First-principles data

DFT-PBEsol run on monoclinic Ca₂PtRhSi₂ (P2₁/m), (001)-plane biaxial strain: +1.5% finished: density of states within about 0.4 eV of the Fermi level = 0.528 states/eV per atom, energy relative to the unstrained cell = 3.072 meV/atom, mean in-plane stress, positive in tension = 1.758 GPa
DFT-PBEsol run on monoclinic CrInTe₄ (P2/m), uniaxial strain ∥ [010]: -4.5%, transverse dimensions constant finished: magnetic moment = 0.00 μB per atom
PET-OMAD-S+D3(BJ) (machine-learned potential) run on monoclinic SbSe₂ (C2/m), (001)-plane biaxial strain: -2% finished: energy relative to the unstrained cell = 5.798 meV/atom, mean in-plane stress, positive in tension = -1.811 GPa
DFT-PBEsol run on hexagonal GeRuTa (P6̄m2) finished: bulk modulus = 239 GPa
DFT-r2SCAN run on tetragonal Al₃La₂Zn₅ (P4̄m2) finished: density = 5.718 g/cm³, mean distance to the nearest neighbour = 2.691 Å, lattice constant a = 4.343 Å, lattice constant c = 10.56 Å, mean distance from the Al site to its first shell of neighbours = 2.617 Å
DFT-r2SCAN run on Mg6S2Se3Te (Pm) finished: density = 3.055 g/cm³, mean distance to the nearest neighbour = 2.520 Å, lattice constant a = 7.251 Å, lattice constant b = 4.197 Å, lattice constant c = 10.26 Å, β of the conventional cell = 90.36 °
LAK run on cubic yttrium hexaboride (YB₆) (Pm3̄m) finished: volume = 9.9 Å³ per atom
MACE-MPA-0 (machine-learned potential) run on tetragonal AgNi₂Sc₃ (P4/mmm) finished: lowest optical phonon at the zone centre (negative if imaginary) = 71.80 cm⁻¹
r2SCAN+D3(BJ) run on C6H2B2Cl2O4 (P-1), at 4 GPa finished: lattice constant a = 4.073 Å, lattice constant b = 6.426 Å, lattice constant c = 7.021 Å, density = 2.249 g/cm³, mean distance to the nearest neighbour = 1.343 Å, shortest distance from B to its first shell of neighbours = 1.376 Å; vs observed: C6H2B2Cl2O4 (P-1): a = 4.411, b = 6.761, c = 7.515 Å (100 K, diffraction, on the paper's own axes)
DFT (LDA) run on C10H4Br2N4S4 (P21/c), at 2 GPa finished: hole mass (harmonic mean over directions) = 1.029 m_e
DFT-PBEsol run on hexagonal AgAl₃NiPtZr₃ (P6̄) finished: volume = 17.1 Å³ per atom
LAK run on In3BSb4 (Amm2) finished: density of states within about 0.2 eV of the Fermi level = 0.066 states/eV per atom
r2SCAN+rVV10 run on orthorhombic Ge₄Hf₂Ni₄Ti (Immm) finished: volume = 14.3 Å³ per atom
DFT-r2SCAN run on rhombohedral BaFGe (R3̄m) finished: volume = 23.9 Å³ per atom
mBJ run on orthorhombic ordered Mg₀.₂₅Hg₀.₇₅Se₀.₅Te₀.₅ (Cmm2), cell parameters taken from MgCd₃Se₂Te₂ finished: median energy of the optical transitions = 3.865 eV
SevenNet-l3i5 (machine-learned potential) run on tetragonal AuNi₉Si₂ (P4/mmm) finished: elastic constant C44 = 82.65 GPa, Poisson's ratio (Hill average) = 0.364, longitudinal speed of sound in a polycrystal = 5.426 km/s, transverse speed of sound in a polycrystal = 2.507 km/s, elastic Debye temperature = 373.6 K